| formula | space group | system | method | remark | result | lab value |
|---|---|---|---|---|---|---|
| AgCuNiSn | Pmm2 | - | GGA-PBE | - | cell parameter a 4.470 angstrom; lattice parameter b 5.465 angstrom; lattice constant c 5.113 angstrom; D_calc 9.275 g cm⁻³; mean distance to the closest neighbouring atom 2.686 angstrom; shortest Cu nearest-neighbour distance 2.705 angstrom | - |
| TlInS2-III | - | - | GGA-PBEsol | - | V/N 23.2 Å^3/atom | volume = 23.43 Å³/atom (diffraction) |
| GaAl2N3 | Cm | ordered, space group Cm, 44% unlike pairs | HSE06@PBE | - | calculated electronic band gap 4.48 eV | GaAl2N3 (alloy, P63mc): band gap = 4.87 eV (film, optical transmittance and reflectance) |
| NbP | I41md | - | GGA-PBEsol | - | B0 202 GPa | bulk modulus = 207 GPa (synchrotron XRD in a diamond anvil cell) |
| GaAs | R-3m | - | CHGNet 0.3.0 (machine-learned potential) | - | B0 48 GPa | GaAs (F-43m): bulk modulus = 75.4 GPa (298 K, adiabatic) |
| Hg2B2O5 | P-1 | keeping the Cd2B2O5 lattice | GGA-PBE | doubtful | directionally averaged hole effective mass (harmonic mean) 2.347 m₀ | - |
| BeZnSe2 | I-42d | - | GGA-PBE | - | D_calc 4.761 g cm⁻³; mean distance to the closest neighbouring atom 2.312 angstrom; cell parameter a 5.481 angstrom; lattice constant c 10.79 angstrom; avg. NN distance at the Se site (2 neighbors) 2.258 angstrom | - |
| In5Ga3O12 | P1 | (001)-plane biaxial strain: +2%, cell clamped out of plane | GGA-PBE | doubtful | directionally averaged hole effective mass (harmonic mean) 3.140 m₀; energy difference ΔE with respect to the unstrained lattice 9.350 meV/atom | - |
| CoPtNi | Imm2 | (001)-plane biaxial strain: +2%, cell clamped out of plane | DFT-LDA | - | density of states within about 0.2 eV of the Fermi energy 1.085 states/eV per atom; ⟨vF⟩ 2.928 10⁵ m/s; spin polarization near EF -65.17 %; largest single-site spin moment (m_max) 1.839 μ_B | - |
| SnGe7Si2 | R3m | (0001)-plane biaxial strain: +2.25%, cell clamped out of plane | GFN1-xTB (tight binding) | - | density of states within about 0.2 eV of the Fermi energy 0.051 states/eV per atom; energy difference ΔE with respect to the unstrained lattice 10.96 meV/atom; mean in-plane stress σ∥ (positive = tensile) 2.980 GPa | - |
| TaSi4C5 | P3m1 | - | GGA-PBEsol | - | density of states within about 0.2 eV of the Fermi energy 0.281 states/eV per atom | - |
| Ta5Pt3Si8 | Pm | (001) in-plane biaxial strain of +2.25% | r2SCAN meta-GGA | - | V/N 15.4 Å^3/atom | - |
| Be3Al | P-6m2 | - | r2SCAN meta-GGA | - | density of states within about 0.2 eV of the Fermi energy 0.304 states/eV per atom; ⟨vF⟩ 8.550 10⁵ m/s | - |
| rock-salt CaO | Fm-3m | +2% biaxial strain in the (001) plane | WC | - | energy difference ΔE with respect to the unstrained lattice 8.452 meV/atom; mean in-plane stress σ∥ (positive = tensile) 4.804 GPa | - |
| WC-type NbN | P-6m2 | keeping the WN lattice | PW91 | - | density of states within about 0.2 eV of the Fermi energy 0.098 states/eV per atom | - |
| NaLaFeTaO6 | F-43m | - | r2SCAN meta-GGA | - | net magnetization 0.50 μB per atom | - |
| alpha-SnO | P4/nmm | -1.5% biaxial strain in the (001) plane | GGA-PBE | - | calculated electronic band gap 0.00 eV | unstrained SnO (P4/nmm): band gap = 0.7 eV (indirect, approximate) |
| Ag5CuSn2 | Pm | - | PET-MAD-S 1.6 (machine-learned potential) | - | minimum optical phonon frequency ω_min at the Γ point (imaginary modes negative) 61.06 1/cm | - |
| In | I4/mmm | (001) in-plane biaxial strain of +2.4% | PET-MAD-S 1.6 (machine-learned potential) | - | energy difference ΔE with respect to the unstrained lattice 2.438 meV/atom; mean in-plane stress σ∥ (positive = tensile) 0.584 GPa | - |
| Li2PbHfSe4 | Pmm2 | under 1 GPa pressure | WC | doubtful | directionally averaged hole effective mass (harmonic mean) 0.396 m₀ | - |
| W5MoN6 | P3m1 | +3.38% shear, axes [0001] and [1-100] | PET-OMAD-S (machine-learned potential) | - | energy difference ΔE with respect to the unstrained lattice 2.893 meV/atom; τ 2.406 GPa | - |
| ZrTi3O8 | C222 | [001] axis strained uniaxially by -1.5% | GGA-PBEsol | - | calculated lowest direct bandgap 2.282 eV | - |
| In5Al2PAs6 | Imm2 | - | PET-OMat-S+D3(BJ) (machine-learned potential) | - | B0 60 GPa | - |
| WMoS4 | - | free-standing 2D crystal, in-plane uniaxial ε = +6%, ⊥ shortest lattice translation, other dimensions kept constant | HSE06@PBE | - | calculated lowest direct bandgap 1.984 eV | - |